Calculated properties

Crystal	Symmetry	Case	Functional	Remark	Result	experiment
ordered Ba₀.₇₅Sr₀.₂₅Zr₀.₅Hf₀.₅O₃	I4mm	-	GGA-PBEsol	-	formation energy -3.39 eV per atom	-
ordered Si₀.₂₅Ge₀.₇₅C	P4̄3m	+3% biaxial strain in the (111) plane	GFN1-xTB (tight binding)	-	volume 12.7 Å³ per atom	-
rocksalt AlAs	-	-	GGA-PBEsol	-	bulk modulus 90 GPa	AlAs (zincblende, F-43m): bulk modulus = 74 GPa
PdCo₃	P6̄m2	-	EAM (force field)	-	elastic constant C44 52.89 GPa; Poisson's ratio (Hill average) 0.355; longitudinal speed of sound in a polycrystal 5.132 km/s; transverse speed of sound in a polycrystal 2.431 km/s; elastic Debye temperature 353.6 K	-
GaCuO₂	P4mm	-	PBE+D3(BJ)	doubtful	lattice constant c 3.147 Å	-
AlN	-	-4.5% biaxial strain in the (11-20) plane, other dimensions held	rSCAN	-	computed band gap 5.65 eV	unstrained AlN (P63mc): band gap = 6.0 eV (direct)
GaBO₂S	Ima2	+2.4% shear strain between [010] and [001]	GGA-PBEsol	doubtful	hole mass (harmonic mean over directions) 2.996 m_e	-
In₂PO₅	P1̄	-1.5% biaxial strain in the (001) plane, other dimensions held	GGA-PBE	-	hole mass (harmonic mean over directions) 2.117 m_e	-
CSi9	Cm	-3.6% uniaxial strain along [001], other dimensions held	PW91	doubtful	density of states within about 0.2 eV of the Fermi level 0.042 states/eV per atom	-
GaSc2AlN4	P2/m	-	r²SCAN	-	bulk modulus 232 GPa	-
Ca2HgGa2O6	R-3m	-	PBE+D3	-	computed smallest direct gap 0.705 eV	-
wurtzite InSb	-	-	GGA-PBE	without LO-TO splitting	highest zone-center phonon frequency 166 cm⁻¹	InSb (zincblende, F-43m): highest zone-centre phonon = 179.6 cm⁻¹ (300 K, polarized micro-Raman)